- monoclinic Ti₆CN₅ (space group P2/m), -1.5% uniaxial strain along [010]: LAK N(E) within ~0.4 eV of E_F 0.373 states/eV per atom
- orthorhombic InSc₂YN₄ (space group Cccm): PW91 average electron effective mass 0.28 mₑ
- tetragonal Pd₂BaSb₂ (space group P4/mmm), -1% biaxial strain in the (001) plane: DFT (PBEsol) (remark: without LO-TO splitting) highest Γ-point phonon frequency 195 cm-1
- WSe₂ (tungsten diselenide), 2D slab, +4% biaxial strain in its plane: DFT (PBEsol) strain energy per atom 42.28 meV/atom, avg. in-plane σ_2D (tension > 0) 5.193 N/m
- HfZrSi2O8 (space group C222), +1% uniaxial strain along [100]: r2SCAN meta-GGA (remark: without LO-TO splitting) highest Γ-point phonon frequency 899 cm-1; vs experimental value: unstrained HfZrSi2O8 (alloy, I41/amd): highest zone-centre phonon 1014 cm⁻¹ (Raman spectroscopy)
- cubic GaAuSi (space group F4̄3m): DFT (PBE) heat of formation 0.1 eV per atom
- hexagonal InHfMgC (space group P6̄m2): r2SCAN meta-GGA heat of formation -0.4 eV per atom
- η2-CuAl, +1.2% biaxial strain in the (100) plane: PET-MAD-S 1.6 (machine-learned potential) volume 14 Å³/atom; vs experimental value: unstrained CuAl (C2/m): volume 14.03 Å³/atom (diffraction)
- GaAl2 (space group I4/mmm), +1.6% uniaxial strain along [100]: AM05 (remark: doubtful: the k-mesh, or the interpolation on it, may be too coarse) N(E) within ~0.2 eV of E_F 0.358 states/eV per atom, mean magnitude of the group velocity on the Fermi surface 13.12 10⁵ m/s
- hexagonal TeSbBr (space group P6̄m2): rev-vdW-DF2 heat of formation 0.0 eV per atom
- rhombohedral Al₇Au₁₃Fe₆ (space group R3̄): DFT (PBE) heat of formation -0.1 eV per atom
- tetragonal In₂CuAgSe₂S₂ (space group P4̄), +1.6% biaxial strain in the (100) plane: DFT (PBE) strain energy per atom 1.797 meV/atom, avg. in-plane stress (+ = tension) 0.765 GPa
- orthorhombic ordered Hf₀.₅Zr₀.₅O₂ (space group Pmmn), -2% biaxial strain in the (001) plane: DFT (PBEsol) unit cell dimension a 3.498 Å, cell length b 3.498 Å, unit-cell parameter c 10.41 Å, density 8.704 g/cc, average nearest-neighbor distance 2.047 Å, min. Hf–1NN distance 2.041 Å
- tetragonal Al₁₁Ni₂TaTi₂ (space group P4mm): EAM (force field) volume 16 Å³/atom
- cubic MnS₂ (manganese disulfide) (space group Pa3̄): HSE06 hybrid DFT maximum site-projected spin moment 1.125 μ_B; vs experimental value: MnS2 (pyrite, Pa-3): ordered moment 5 μB (for Mn)
- orthorhombic ordered In₀.₇₅Ga₀.₂₅P₀.₂₅As₀.₇₅ (space group Pmm2), -2% biaxial strain in the (001) plane: r2SCAN meta-GGA theoretical energy band gap 0.5 eV